Calculated properties

KMn3O6 (space group P2_1/c, no. 14) by r2SCAN+U → formation enthalpy -1.96 eV/atom
Li7PH4 (space group I4/mmm, no. 139) by PBEsol, harmonic → lowest non-acoustic phonon frequency at Γ using the PBEsol functional (negative values denote imaginary modes) 184 1/cm, highest zone-centre vibrational frequency in PBEsol neglecting LO–TO splitting 1285 1/cm, PBEsol-calculated frequency of the lowest-lying cell-doubling phonon (negative for an unstable mode) 105 1/cm, GGA-PBEsol frequency of the leading phonon instability (negative, 0 if absent) 0 1/cm, maximum phonon frequency (PBEsol) 1295 1/cm, average phonon frequency (PBEsol) 499 1/cm
CuMnTeO6 (space group P1, no. 1) by r2SCAN+U → V/N 11.5 Å³/atom
CaCu2As2 (space group I4/mmm, no. 139) by r2SCAN+rVV10 → V/N 17.6 Å³/atom
CaZrSi2O7 (space group C2, no. 5) by GGA-PBE → V/N 12.7 Å³/atom [measured: volume 12.38 Å³/atom (diffraction)]
LiHCl2 (space group P-42_1m, no. 113) by optB86b-vdW → magnetic moment per atom 0.00 μB per atom
KFeCuAs2 (space group I-4m2, no. 119) by r²SCAN → magnetic moment per atom 0.00 μB per atom
Sr2CrMoO6 (space group P2_1/c, no. 14) by r2SCAN+U → max. atomic moment 2.31 Bohr magnetons, spontaneous magnetization 0.19 T, magnetic energy difference ΔE = E_other − E_FM (lowest-energy other order) -77 meV per magnetic atom
Ag2NiF6 (space group C2/m, no. 12) by r2SCAN+U → computed energy gap 0.00 eV
LaBO3 (space group Pnma) by r²SCAN → magnetic moment per atom 0.00 μB per atom
Nb7Cu6 (space group R-3m) by r²SCAN → magnetic moment per atom 0.00 μB per atom
ordered Ga0.25Al0.75As (space group I-42m, no. 121) by r2SCAN+rVV10 → density 4.12 g/cm³, E_coh per atom 3.88 eV/atom
hexagonal BaCoO3 by r2SCAN+U+rVV10 → V/N 13.0 Å³/atom [measured: BaCoO3 (P-6m2): volume 13.11 Å³/atom (diffraction)]
wurtzite-stannite Cu2ZnSiSe4 by HSE → computed energy gap 1.73 eV [measured: band gap 2.2 eV (wurtz-stannite, indirect, E parallel to c, extrapolated to 0 K)]
CsRb2K2Br5 (space group C2/m, no. 12) by r²SCAN → magnetic moment per atom 0.00 μB per atom
ordered In0.5Al0.5P (space group Cm, no. 8) by r2SCANh → V/N 22.8 Å³/atom
TlSe-type TlInSe2 by GGA-PBE → density 6.64 g/cm³, energy relative to competing phases -42 meV per atom, E_coh per atom 2.92 eV/atom [measured: density 7.18 g/cm³ (tetragonal, single crystal, 293 K)]
LiMo2O4 (space group P2_1/c, no. 14) by r²SCAN → magnetic moment per atom 0.00 μB per atom
ZnBe3O4 (space group Pmn21) by GW (G0W0@r2SCAN) → computed energy gap 7.60 eV
ScRuPtAl (space group F-43m, no. 216) by r²SCAN → shear modulus of elasticity 102 GPa, E-modulus 260 GPa
PaTiAsH (space group P4/nmm, no. 129) by r²SCAN (remark: the magnetic order is undecided) → max. atomic moment 0.87 Bohr magnetons, spontaneous magnetization 0.30 T, Fermi-level spin polarization magnitude 48 %, magnetic energy difference ΔE = E_other − E_FM (lowest-energy other order) -1 meV per magnetic atom
Pb2In2Sb2Te3 (space group R-3m, no. 166) by r2SCAN+rVV10 → density 6.47 g/cm³, energy relative to competing phases 73 meV per atom, E_coh per atom 3.02 eV/atom
CsLuMnTe3 (space group Cmcm, no. 63) by r²SCAN → V/N 36.5 Å³/atom
BiSiS3 (space group P2_1/c, no. 14) by r2SCAN+rVV10 → density 4.83 g/cm³, E_coh per atom 3.88 eV/atom
Lu2NbO5(OH) (space group P-1, no. 2) by r²SCAN → formation enthalpy -3.16 eV/atom
CsNiO2 (space group C2/m, no. 12) by r2SCAN+U → V/N 21.9 Å³/atom
HfIrPt2 (space group P4/mmm, no. 123) by r²SCAN → compression modulus 268 GPa
quadruple perovskite CaCu3Mn4O12 (space group Im-3) by r2SCAN+U → V/N 9.3 Å³/atom [measured: volume 9.49 Å³/atom (diffraction)]
Rb2NiVCl6 (space group Fm-3m, no. 225) by GGA-PBE → magnetic moment per atom 0.00 μB per atom
LaTe (space group Pm-3m, no. 221) by GGA-PBE → density 7.22 g/cm³, E_coh per atom 4.79 eV/atom, D(E_F) 0.72 per eV per atom [measured: LaTe (cubic, Fm-3m): density 6.68 g/cm³ (theoretical density)]
Hg5O3BrF (space group P-1, no. 2) by r2SCAN+rVV10 → V/N 19.2 Å³/atom
MnCr3N4 (space group P-6m2, no. 187), NSP calculation by GGA-PBE → V/N 8.0 Å³/atom